Within r2SCAN+D3(BJ)-ATM, AlIn₃N₂PAs in P1 (uniaxial [001] strain of -2%) is found to have a volume of 18.6 Å³/atom.

TaIr2In in I4/mmm was studied in r2SCAN+SOC, where its density of states within about 0.2 eV of the Fermi level equals 0.203 states/eV per atom and its mean Fermi velocity equals 3.849 10⁵ m/s.

TaNb3P2N2 in Cm was studied in r²SCAN, where its formation energy equals -0.94 eV/atom.

CsCl-type cobalt monosilicide in Pm-3m (strained +2.25% in shear between [001] and [110]) was studied in r²SCAN, where its density of states within about 0.2 eV of the Fermi level equals 0.482 states/eV per atom, its mean Fermi velocity equals 2.672 10⁵ m/s, its spin polarisation near the Fermi level equals -64.13 %, its largest spin moment on one atom equals 0.969 μB, its energy relative to the unstrained cell equals 1.585 meV/atom and its shear stress equals 2.207 GPa.

ordered Ta₀.₅Nb₀.₅Mo₅ in C2/m was studied in r²SCAN, where its calculated band gap equals 0.00 eV.

Within HSE06, CuCo₅ in P-62m is found to have a formation energy of 0.04 eV/atom.

Experiment gives AgAlS2 (P3m1) a volume of 18.14 Å³/atom (diffraction). Within MACE-MPA-0+D3(BJ) (machine-learned potential), silver aluminium sulfide in P-4m2 is found to have a volume of 20.7 Å³/atom.

Within WC, Na₂CdF₆ in Fm-3m (remark: doubtful: a missing or small moment may come from starting with too little spin, or none) is found to have a density of states within about 0.2 eV of the Fermi level of 0.786 states/eV per atom.

When unstrained Mg2GeO4 (Fd-3m) is measured, the highest zone-centre phonon is 777 cm⁻¹ (powder, Raman). magnesium orthogermanate in Cmc2₁ (cell parameters taken from Mg₂SiO₄) was studied in r²SCAN (remark: without LO-TO splitting), where its highest zone-center phonon equals 820 cm-1.

Within PBEsol, NbRu₇ in Fmm2 is found to have a resistivity at 300 K of 17.8 μΩ cm.

SnCl₃ in C2/m was studied in HSEsol, where its calculated band gap equals 3.74 eV.

Within B3PW91, Ga₃AlPAs₃ in R3m (at a pressure of 2 GPa) is found to have a calculated smallest direct gap of 2.311 eV.